According to r²SCAN, V2ZrNa3S6 in C2/m, No. 12 has an atomic volume of 18.9 Å^3/atom.
According to r²SCAN, CePuPt2As2 in P-3m1 has an atomic volume of 21.5 Å^3/atom.
At the r2SCAN+rVV10 level, AlY5Te4 in I4/m, No. 87 shows an atomic volume of 28.9 Å^3/atom.
According to r2SCAN+rVV10, La4IrSeS2 in P2/m has an atomic volume of 26.7 Å^3/atom.
At the r²SCAN level, TaAmNa5P4 in Cc, No. 9 shows an atomic volume of 24.3 Å^3/atom.
At the r²SCAN level, Al5Pt3Ca in Cmcm, No. 63 shows an atomic volume of 18.3 Å^3/atom.
According to r²SCAN, Y3MgN in Cmmm has an atomic volume of 23.5 Å^3/atom.
According to r²SCAN, La2Pt9Zn in Cmmm has an atomic volume of 18.5 Å^3/atom.
According to r²SCAN, NaAlSi in P4/nmm has an atomic volume of 20.6 Å^3/atom. Experiment gives it a volume of 21.03 Å³/atom (diffraction).
According to r²SCAN, Fe3Sm4B6 in C2/m, No. 12 has an atomic volume of 14.4 Å^3/atom.
At the r²SCAN level, Au3Y2Ca in P4/mmm, No. 123 shows an atomic volume of 23.3 Å^3/atom.
According to r²SCAN, LiMgAsO4 in Cmcm has an atomic volume of 10.5 Å^3/atom.
According to r²SCAN, AlHf5 in Cmmm, No. 65 has an atomic volume of 21.0 Å^3/atom.
According to r²SCAN, PaInSrO5 in C2/c, No. 15 has an atomic volume of 16.9 Å^3/atom.
According to r2SCAN+rVV10, vacancy-ordered double perovskite SnCs2Cl6 in Fm-3m, No. 225 has an atomic volume of 30.2 Å^3/atom. Measurements on it find a volume of 30.97 Å³/atom (diffraction).
At the r²SCAN level, Y8NSe4S3 in R-3m, No. 166 shows an atomic volume of 21.8 Å^3/atom.
At the r2SCAN+rVV10 level, C8H4Cl2N2 in C2/c, No. 15 shows an atomic volume of 11.8 Å^3/atom. Experiment gives C8H4Cl2N2 (C2/c) a volume of 12.25 Å³/atom (120 K, diffraction).
At the r²SCAN level, ZrHf4N4 in I4/m, No. 87 shows an atomic volume of 13.0 Å^3/atom.
At the r2SCAN+U+rVV10 level, VF4 in I4/mmm, No. 139 shows an atomic volume of 11.7 Å^3/atom. In the lab, VF4 (P21/c) shows a volume of 12.83 Å³/atom (diffraction).
According to r2SCAN+rVV10, PdCs2H2 in I4/mmm, No. 139 has an atomic volume of 25.8 Å^3/atom.
According to r²SCAN, Au2AgRhBa6 in R3, No. 146 has an atomic volume of 42.6 Å^3/atom.
According to r2SCAN+U, V4NiCuO12 in C2, No. 5 has an atomic volume of 13.0 Å^3/atom.
According to r2SCAN+rVV10, Ga2MgTe4 in R-3m, No. 166 has an atomic volume of 30.7 Å^3/atom.
At the r²SCAN level, Pt2BaB in Ima2, No. 46 shows an atomic volume of 21.0 Å^3/atom.